Computed values

Q: What does PBE+D3(BJ) give for a sheet of VSnSSe3 (Cm, no. 8) (2 ML)?
A: The avg. NN distance rNN is 2.470 Å, the distance between the outermost atomic planes is 8.829 Å and the mean layer spacing is 5.747 Å.

Q: What does GGA-PBEsol give for the (010) surface of W3Ag2 (Fmmm) (6.7 Å film)?
A: The DOS within ~0.2 eV of EF is 0.614 states/eV per atom.

Task: estimate the LDA result for the (10-10) surface of Ti3CN2 (P-3m1) (7.8 Å film) (remark: doubtful: it includes the strain energy of another functional's geometry).
Answer: surface energy 3.6 J m-2

Q: What does r²SCAN give for the (100) surface plane of CoNiGeSi (P2_1, no. 4) (film thickness 4.6 Å) (remark: doubtful: it includes the strain energy of another functional's geometry)?
A: The surface energy is 1.2 J m-2.

Q: What does LDA give for a sheet of ZrSnSe4 (P2/m, no. 10) (2 ML)?
A: The cleaving energy is 0.3 J m-2.

Task: estimate the GGA-PBE result for ordered Sn0.5Ge0.25Si0.25N (Pma2, no. 28).
Answer: hole effective mass mh* harmonically averaged over directions 0.690 mₑ

Q: What does revPBE give for ordered Hf0.6Zr0.4N (Immm, no. 71)?
A: The DOS within ~0.4 eV of EF is 0.301 states/eV per atom.

Task: estimate the PBEsol+D3 result for a C_Si^0 center (site 1 of 3) in SnSi5C6 (C2, no. 5) (36-site supercell).
Answer: computed largest spacing between adjacent energy levels near the Fermi level 1.304 eV and computed gap between the highest occupied and lowest unoccupied levels 1.304 eV

Task: estimate the GGA-PBEsol result for the (001) surface plane of ordered PtGe0.5Si0.5 (P2_1, no. 4) (film thickness 10.9 Å).
Answer: avg. NN distance rNN 2.414 Å, distance between the top and bottom atomic planes of the slab 8.738 Å and shortest interatomic distance d_min 2.394 Å

Q: What does r2SCAN+rVV10 give for the (001) surface plane of NiCoB2 (P2_1/m, no. 11) (film thickness 16.0 Å)?
A: The DOS within ~0.2 eV of EF is 0.453 states/eV per atom.

Task: estimate the GGA-PBEsol result for rock-salt CdS (Fm-3m, no. 225).
Answer: average volume per atom 20 Å³/atom
Experiment gives CdS (F-43m) a volume of 24.81 Å³/atom (diffraction).

Q: What does r²SCAN give for a Cd_Ga center (site 1 of 2) in ζ′-Ag2Ga (1 of 9 replaced)?
A: The substitution energy E_sub is -0.2 eV.

Q: What does GGA-PBEsol give for the (001) surface plane of scheelite-type PbWO4 (film thickness 6.1 Å)?
A: The computed smallest direct gap is 3.533 eV.
As measured, bulk PbWO4 (scheelite, I41/a) has a band gap of 3.9 eV.

Task: estimate the LDA result for the (11-20) surface plane of ordered ZnS0.75Se0.25 (P3m1, no. 156) (film thickness 7.6 Å).
Answer: CBM depth below vacuum 3.7 eV

Task: estimate the GGA-PBEsol result for a neutral Bi-on-Li antisite (site 4 of 4) in Li4Ag2InBi (R3m) (32-atom cell).
Answer: average nearest-neighbor outward relaxation at the defect site 0.080 Å and max. displacement of host atoms 0.333 Å

Task: estimate the r²SCAN result for K3B2Nb3O12 (P31m, no. 157).
Answer: a 8.807 Å and length of lattice vector c 3.947 Å
As measured, K3B2Nb3O12 (P31m) has a = 8.753, c = 3.966 Å (diffraction).